First-principles data

Calculations on MnRb₂Cl₅ in P4/mmm with r²SCANh yield a max. atomic moment of 3.69 Bohr magnetons, a spontaneous magnetization of 0.00 T and an energy by which FM order is favored over the best competing order of -61 meV per magnetic atom.
Calculations on TiAg in P4/mmm with r²SCAN yield a volume of 17.1 Å^3/atom. Experimentally, TiAg (P4/mmm) has a volume of 17.17 Å³/atom (diffraction).